Simulation summary

compound  space group  system  method  remark  result  observed
Li2SiF6  P-31m  -  hybrid DFT (HSE06)  -  calculated direct band gap 11.26 eV  -
Na2CuAu3  R-3m  -  PET-OMAD, harmonic, on a structure that the potential relaxed and DFT didn't  -  lowest Γ-point optical phonon frequency from a machine-learned potential (negative if imaginary) 65 cm^-1; highest Γ-point phonon frequency without LO-TO splitting (machine-learning potential) 228 cm^-1; lowest vibrational wavenumber among modes that double the unit cell (machine-learned force field, negative when imaginary) 42 cm^-1; frequency of the most unstable phonon mode with a machine-learned interatomic potential (negative, or 0 if all modes are stable) 0 cm^-1; MLIP maximum phonon frequency 228 cm^-1; ⟨ω_ph⟩ (ML potential) 122 cm^-1  -
HfH  P4_2/mmc  -  DFT (r2SCAN)  -  heat of formation -0.5 eV/atom  -
Zr4CuP  I422  -  DFT (r2SCAN)  -  net magnetization 0.0 Bohr magnetons per atom  -
Cd3Ti4S8Cl6  P-3  -  r2SCAN+D4 with independent particles and HSE06's gap  -  difference in optical absorption threshold between polarizations 1.00 eV  -
InSeI  P3m1  -  optB86b-vdW  -  calculated density 5.13 g cm⁻³; E_hull (compound itself excluded from the hull) 28 meV per atom  InSeI (tetragonal, I41/a): density 4.69 g/cm³ (experimental density, not X-ray)
GeH4  I-43m  -  r2SCAN+rVV10  -  heat of formation 0.1 eV/atom  -
Sr3Tl2Ge  Cmcm  wavelength: 633, thickness: 10  DFT (PBE)  -  smallest principal value of ħω_p 1.18 eV; reflectance at 633 nm 53 %; negative of the ratio of the real to the imaginary part of the permittivity at 633 nm 0.14; L* value 79; a* value -1; b* component in CIE L*a*b* color space 1  -
NaPaO3  R-3  -  DFT (PBEsol)  -  cell volume per atom 16 Å³/atom  -
beta-BiNbO4  -  -  DFT (r2SCAN)  without LO-TO splitting  ω_max(Γ) 885 cm^-1  highest zone-centre phonon 900 cm⁻¹ (powder, Raman scattering at room temperature)
ScI3  R-3  -  hybrid DFT (HSE06)  -  calculated energy gap 3.0 eV  -
TaCr3H8  Pm-3m  -  DFT (r2SCAN)  -  frequency of the highest optical mode at q = 0 neglecting LO–TO splitting 1444 cm^-1; lowest optical phonon frequency 145 cm^-1; frequency of H vibrating in phase with its periodic images 1122 cm^-1  -
LuYRh2  P4/mmm  -  isotropic Eliashberg theory in r2SCAN  -  T_c obtained from the isotropic Eliashberg equations with the r²SCAN functional 0.0 K  -
D022 TiAl3  I4/mmm  -  PBEsol, fully quasi-harmonic  -  fully quasi-harmonic average linear thermal expansivity at 300 K using the PBEsol functional 11.5 ×10⁻⁶ K⁻¹  linear thermal expansion coefficient 13.5 10⁻⁶/K
SrPrCrO4  I4mm  -  DFT (r2SCAN)  -  heat of formation -3.1 eV/atom  -
AcPtSn  P-62m  -  isotropic Eliashberg theory in PBEsol  -  isotropic Eliashberg T_c 0.0 K  -
LiNbMoO6  P2_1  -  r2SCANh  -  cell volume per atom 12 Å³/atom  -
BeGeN2  Pmc2_1  -  an optimally tuned hybrid (PBE-based, with a spin-orbit correction)  -  calculated band gap indirectness (E_dir − E_g) from the optimally tuned hybrid 0.00 eV  -
CuNbCl6  R3  -  DFT (r2SCAN)  -  cell volume per atom 25 Å³/atom  -
Ag2ZnGeS4  Pmn21  -  r2SCAN+rVV10  -  net magnetization 0.0 Bohr magnetons per atom  -
GeIBr  Pnma  -  r2SCAN+rVV10  -  frequency of the softest optical mode at the Brillouin-zone center -9 cm^-1; maximum phonon frequency ω_max at Γ (with NAC) 189 cm^-1  -
LuScW2N6  Pc  pair: Lu Sc  a learned potential  -  minimum MLIP antisite pair formation energy (cells relaxed with the MLIP, not with DFT) 0.08 eV; MLIP energy of the most stable alternative ordering relative to the crystal (smallest cells, or any cell if clearly below the crystal, relaxed with the MLIP but not DFT) -6 meV per atom  -
anglesite (PbSO4)  -  -  hybrid DFT (HSE06)  -  net magnetization 0.0 Bohr magnetons per atom  -
GaSeBr  P63mc  -  HSE06+D3  -  net magnetization 0.0 Bohr magnetons per atom  -